DFT-HSE06 run on trigonal SiC (silicon carbide) (P3m1), +1% (11-20) biaxial strain finished: calculated E_gap = 2.53 eV [lab value: unstrained SiC (4H, P63mc): band gap 3.2 eV (scanning tunnelling spectroscopy)]
DFT-r2SCAN run on BaAl4 (I4/mmm), +1.5% biaxial strain in the (001) plane finished: wavenumber of the lowest-lying optical phonon at the Brillouin zone centre (negative if imaginary) = 63.41 1/cm